DFT results

| formula | symmetry | functional | calculated least direct gap [eV] | experiment |
|---|---|---|---|---|
| zirconium diselenide | No. 164 | PBE | 1.12 | smallest direct gap = 1.61 eV |
| K$_{2}$AlF$_{5}$·H$_{2}$O | No. 63 | r²SCAN | 7.12 | - |